Calculated properties

hexagonal Y3NiGa3Si2 (space group P-62m); PBEsol; lowest ω_opt(Γ) (< 0 if imaginary): 119.6 cm^-1
B1 NpSb; r²SCAN; volume: 31.2 Å3/atom [experiment: volume 30.58 Å³/atom (diffraction)]
trigonal Ni2Zn2Ge (space group P-3m1); MACE-MPA-0 (machine-learned potential); C44: 51.69 GPa; polycrystalline Poisson's ratio ν (Hill average): 0.313; longitudinal wave velocity of the polycrystalline aggregate: 4.981 km/s; polycrystalline shear wave velocity: 2.598 km/s; Debye temperature from elastic constants: 358.6 K
rhombohedral IrPt3Sb8 (space group R-3); N12; enthalpy of formation: -0.44 eV per atom
Nb4WGe3 (space group I4/mcm); LDA; computed band gap Eg: 0.00 eV
BaSr3Zn2 (space group C2/m), neutral Zn vacancy (site 1 of 2), 36-atom cell, from the pure elements; HSE06 (remark: doubtful: it includes the strain energy of another functional's geometry); formation energy E_f: 0.57 eV
tetragonal CdInGaGeN4 (space group I-4); PBEsol; volume: 13.1 Å3/atom
hexagonal Sc4GaGeC2 (space group P-6m2); PBEsol; volume: 16.5 Å3/atom
hexagonal Pt2Sn3 (space group P6_3/mmc), Re atom occupying a Sn lattice site (6-fold site), 4.17% Re; TM; DOS near EF (about ±0.4 eV): 0.319 states/eV per atom; spin polarisation near the Fermi level: -0.07 %; total spin moment per cell: 1.192 μB; largest single-site spin moment (m_max): 1.088 μB
tetragonal Ta2Si (space group I4/mcm), Au atom occupying a Si lattice site, 1 in 8; r²SCAN; substitution energy: 2.09 eV
tetragonal Sr2Ag4SbAs3 (space group P-4m2); PBEsol; DOS near EF (about ±0.4 eV): 0.239 states/eV per atom
monoclinic NbVO5 (space group P2_1/m), (010) surface, 9.2 Å film; HSE06; surface formation energy: 0.73 J/m^2
tetragonal Zr2Ag3 (space group P4/nmm); PBEsol; C33: 187.4 GPa; C44: 68.31 GPa; polycrystalline Poisson's ratio ν (Hill average): 0.350
orthorhombic Sc4Cu3AgO8 (space group Imm2); r²SCAN (remark: doubtful); CBM effective mass: 0.76 m0
Ti4PtZn (space group P4/mmm); r2SCAN+SOC; volume: 16.0 Å3/atom
orthorhombic Hf3Ni4Ge2Si2 (space group Immm); r2SCAN+rVV10; enthalpy of formation: -0.83 eV per atom